PBEsol run on willemite-II Si3N4 (space group I-43d), neutral Si-on-N antisite, 28-atom cell finished: mean outward relaxation of the nearest neighbours around the defect = 0.326 Å, largest displacement of a host atom = 0.327 Å
PBEsol run on NaAg2 (space group P6/mmm) finished: electronic density of states near the Fermi level (within about 0.4 eV) = 0.267 states/eV per atom
LAK run on CdZnO2 (space group P3m1), Cu-on-Cd substitution (CuCd) (site 1 of 3), site fraction 1/9 (remark: doubtful: the cell isn't fully relaxed) finished: calculated energy of the lowest unoccupied state relative to the highest occupied state = 0.000 eV
PET-MAD-S 1.6 (machine-learned potential) run on ZrP2 (space group Pnma) finished: atomic volume = 16.8 A^3/atom; vs measured: volume 16.69 Å³/atom (diffraction)